According to PBEsol, Na4BaAs2 in R-3m has a computed lowest direct bandgap of 0.601 eV. According to evGW@r2SCAN, In5Ga3Se8 in Pm has a computed lowest direct bandgap of 1.823 eV. At the rev-vdW-DF2 level, PdTeO3 in P2_1/m (+2% biaxial strain in the (001) plane, other dimensions held) shows a computed lowest direct bandgap of 0.991 eV. According to HSE06, Al6NP4As in P3m1 (at 8 GPa) has a computed lowest direct bandgap of 1.083 eV and a median of the optical transition energies of 6.221 eV. At the HSE06 level, Ba2ScBiSn2O9 in Cmmm (on the lattice of Ba2ScBiPb2O9) shows a computed lowest direct bandgap of 3.421 eV and a median of the optical transition energies of 7.405 eV. According to PBEsol, In2AlP2As in P3m1 (-0.8% biaxial strain in the (0001) plane) has a computed lowest direct bandgap of 0.550 eV. At the CAM-B3LYP+SOC level, C4Br2F6Te in C2/c (at 4.5 GPa) shows a computed lowest direct bandgap of 6.043 eV. At the N12 level, Sr2BiSbO6 in R-3 (at 8 GPa) shows a computed lowest direct bandgap of 3.145 eV. At the DD-PBE0 level, GaSH in P1 shows a computed lowest direct bandgap of 3.922 eV. At the HSE06 level, K2NiF4-type Ca2SiO4 in I4/mmm (at 8 GPa) shows a computed lowest direct bandgap of 6.984 eV and a hole effective mass (harmonic mean over directions) of 1.051 m_0. As measured, unstrained Cu3PSe4 (Pmn21) has a band gap of 1.35 eV (optical band gap). According to PBEsol+D3(BJ), Cu3PSe4 in Pmn2_1 (-3% biaxial strain in the (001) plane, other dimensions held) has a computed lowest direct bandgap of 0.425 eV. According to evGW0@r2SCAN, Zn5SeTe4 in Cm (+3% uniaxial strain along [001]) has a computed lowest direct bandgap of 2.256 eV. At the LDA (VWN) level, P2-NaCoO2 in P6_3/mmc shows a computed lowest direct bandgap of 0.787 eV. At the evGW@r2SCAN level, Mg2PbZnTe4 in Cm shows a computed lowest direct bandgap of 2.405 eV. According to GLLB-SC, Li8ZrSnO8 in Amm2 has a computed lowest direct bandgap of 6.265 eV. At the PBEsol level, CaWO4 in R-3m shows a computed lowest direct bandgap of 2.425 eV.